Benchmark for Na5H13C4P2O16 (C2/c)

Volume: calculated: DFT (r2SCAN) 9.97 Å³/atom; r2SCAN+rVV10 9.76 Å³/atom | lab: 10.11 Å³/atom (diffraction)